formula; symmetry; case; theory; volume [Å³/atom]; experimental value
triclinic C₇H₅NO₅; P-1; (100) biaxial strain, ε = -0.8%; rVV10; 10; unstrained C7H5NO5 (P-1): volume 9.91 Å³/atom (120 K, diffraction)